When MgO (rocksalt, Fm-3m) is measured, the highest zone-centre phonon is 401 cm⁻¹ (powder, IR absorption). r2SCAN, harmonic predicts that magnesium monoxide (MgO) (P63/mmc) has a lowest zone-center optical phonon frequency from r2SCAN (imaginary modes shown as negative) of 76 cm-1, a frequency of the top phonon branch at Γ at the r2SCAN level, ignoring LO-TO splitting of 718 cm-1, a lowest wavenumber of the cell-doubling phonons calculated with r2SCAN (negative if imaginary) of 44 cm-1, a largest-magnitude imaginary frequency in the r2SCAN phonon spectrum (shown as negative, 0 if none) of 0 cm-1, a highest r2SCAN phonon frequency of 720 cm-1 and an average phonon frequency (r2SCAN) of 400 cm-1.

HSE06 hybrid DFT predicts that ReAlSi (P4/nmm) has a magnetic moment per atom of 0.00 μ_B/atom.